Calculated properties

With r²SCAN+rVV10, we obtain for LuTlPo2 [P63/mmc] a volume per atom of 35.3 Å³/atom.
Calculations on Gd<sub>3</sub>PSe<sub>3</sub> [R3c] with GGA-PBE yield a volume per atom of 23.7 Å³/atom.
Calculations on Fe6AlSi [P4/mmm] with r²SCAN yield a volume per atom of 11.1 Å³/atom.
With r²SCAN+rVV10, we obtain for CsTbZnSe<sub>3</sub> [Cmcm] a volume per atom of 29.7 Å³/atom. In experiments on it, the volume is 29.93 Å³/atom (153 K, diffraction).
Calculations on manganese telluride [P4/nmm] with HSE yield a volume per atom of 33.6 Å³/atom. Experimentally, MnTe (P63/mmc) has a volume of 26.62 Å³/atom (diffraction).
With GGA-PBE, we obtain for Sc<sub>4</sub>Ir<sub>5</sub>In [P4/m] a volume per atom of 16.9 Å³/atom.
Calculations on ThTaO4Cl [C2/m] with r²SCAN yield a volume per atom of 19.0 Å³/atom.
Calculations on SiHBr<sub>3</sub> [P6<sub>3</sub>] with r²SCAN+D4 yield a volume per atom of 30.2 Å³/atom.
Calculations on CmB<sub>6</sub> [Pm-3m] with r²SCAN yield a volume per atom of 9.9 Å³/atom.
With r²SCAN, we obtain for K<sub>3</sub>Nb<sub>5</sub>O<sub>10</sub> [C2] a volume per atom of 14.1 Å³/atom.
With HSE, we obtain for CsCuF<sub>4</sub> [I4/mcm] a volume per atom of 20.9 Å³/atom.
With r²SCAN+rVV10, we obtain for LaThPSe<sub>3</sub> [P2<sub>1</sub>/m] a volume per atom of 24.6 Å³/atom.
Calculations on V<sub>4</sub>WGaC<sub>4</sub> [P-6m2] (NM calculation) with r²SCAN yield a volume per atom of 10.4 Å³/atom.
With r²SCAN+rVV10, we obtain for Cs<sub>2</sub>CaSnBr<sub>6</sub> [Fm-3m] a volume per atom of 37.8 Å³/atom.
Calculations on CoBeSi [Imm2] (NM calculation) with r²SCAN yield a volume per atom of 9.6 Å³/atom.
Calculations on Rb<sub>2</sub>ScSbSe<sub>4</sub> [P2/m] with r²SCAN+rVV10 yield a volume per atom of 28.8 Å³/atom.